Sr4BaN2Se2 (No. 12); PBEsol; harmonic mean of the directional hole effective masses 1.277 m0; G_VRH 20.70 GPa; modulus of elasticity (Hill average) 54.04 GPa; Poisson's ratio from the Hill-averaged bulk and shear moduli 0.305; isotropic aggregate VP 3.964 km s⁻¹
europium lanthanum palladium antimonide EuLaPd2Sb2 (No. 164); PBEsol; lowest zone-center optical phonon frequency (negative if imaginary) -35.72 cm-1
aluminum telluride Al2Te5 (No. 36), under biaxial strain of +1% in the (001) plane; HSE06+D3; computed minimum direct band gap 1.803 eV; strain-induced change in total energy 0.935 meV per atom; half-trace of the in-plane stress tensor (compression negative) 0.473 GPa
Sc6AsPS4 (C2/m); SOGGA11; V/N 18.6 Å³ per atom
hafnium silicide HfSi2 (No. 63), fixed NbSi2 cell; HSE06; lowest zone-center optical phonon frequency (negative if imaginary) 133.7 cm-1
aluminum indium tin oxide AlIn3SnO8 (No. 8); r2SCAN; V/N 13.6 Å³ per atom
SnSi5C6 (No. 115); TASK (remark: doubtful); conduction-band effective mass 0.28 m0
barium strontium lead sulfide Ba3SrPb2S8 (No. 5); PET-OMat-S (machine-learned potential); ΔHf -1.25 eV per atom
intermetallic Pt3Cu2 (No. 166), under 16 GPa; PBEsol; V/N 13.0 Å³ per atom
IrPt2Al2 (P-3m1), at 10 GPa; PBEsol; lowest zone-center optical phonon frequency (negative if imaginary) 132.7 cm-1
hafnium niobium vanadium sulfide Hf2Nb5VS12 (No. 1); LAK (remark: doubtful: it includes the strain energy of another functional's geometry); ΔHf -1.29 eV per atom
Rb2AgRhF6 (Fm-3m); TASK; computed minimum direct band gap 2.253 eV
Be3CdSTe3 (No. 160); PBEsol; harmonic mean of the directional hole effective masses 0.350 m0; G_VRH 30.51 GPa; modulus of elasticity (Hill average) 78.17 GPa; elastic constant C11 101.1 GPa; elastic constant C12 34.00 GPa
Ba2STe (R-3m); PBEsol; mass density 4.950 g cm⁻³; nearest-neighbor distance averaged over all atoms 3.266 Å; a-axis length 4.673 Å; c-axis lattice parameter 23.12 Å; mean bond length between the Ba site and its 6 nearest neighbours 3.318 Å
sodium indium phosphide Na3InP2 (No. 72), under biaxial strain of -1% in the (001) plane; PBEsol; V/N 24.1 Å³ per atom; vs measured: unstrained Na3InP2 (P21/c): volume 22.15 Å³/atom (diffraction)
Zn2SSe (No. 156), uniaxial strain ε = +1.5% along [0001]; HSE06; computed VBM–CBM gap 2.58 eV
Be2SSe (No. 122), under 15 GPa; HSE06; computed minimum direct band gap 3.393 eV
CrB-type YSi (Cmcm); PBEsol (remark: without LO-TO splitting); highest-frequency Γ mode without LO–TO splitting 350 cm-1
intermetallic CaMgAgLa (No. 216); HSE06; V/N 29.1 Å³ per atom
alpha-Bi, under biaxial strain of -0.8% in the (11-20) plane; r2SCAN; V/N 36.3 Å³ per atom; vs measured: unstrained Bi (R-3m): volume 35.38 Å³/atom (diffraction)
AlInPSb (No. 160); SOGGA; computed VBM–CBM gap 0.00 eV
MoWV4 (F-43m); OFR2; V/N 14.0 Å³ per atom
KCsSeS (No. 156); PBEsol; bulk modulus 16 GPa
intermetallic V10InGa (No. 12), under biaxial strain of -1% in the (100) plane; r2SCAN; mean density of states in a window of roughly ±0.4 eV centred on EF 0.874 states/eV per atom; strain-induced change in total energy 2.604 meV per atom; half-trace of the in-plane stress tensor (compression negative) -3.147 GPa
Ga2In2Sb3As (No. 156); LDA; mean density of states in a window of roughly ±0.2 eV centred on EF 0.083 states/eV per atom
indium gallium nitride InGaN2 (No. 115); r2SCAN; computed VBM–CBM gap 0.64 eV; vs measured: In0.5Ga0.5N (alloy, wurtzite, P63mc): band gap 1.75 eV (film, 295 K, optical absorption)
nickel silicide NiSi (No. 129); HSE06; ΔHf -0.48 eV per atom; vs measured: NiSi (Pnma): formation enthalpy -89.6 kJ/mol (298 K)
Li2MgSnSe2Te2 (C2); LDA; conduction-band effective mass 0.19 m0
Mg2STe (I-42d), at 3 GPa; vdW-DF3-opt2; V/N 26.1 Å³ per atom
intermetallic NbTiMo2 (No. 44); r2SCAN; bulk resistivity at room temperature 14.6 uOhm cm
K2GeClBr3 (No. 71); PBEsol; V/N 32.5 Å³ per atom
Ti4Si3GeTe4 (I-42m); vdW-DF3-opt2 (remark: doubtful: it relaxed to a cell whose proportions differ from the given one's by over 8%); V/N 20.0 Å³ per atom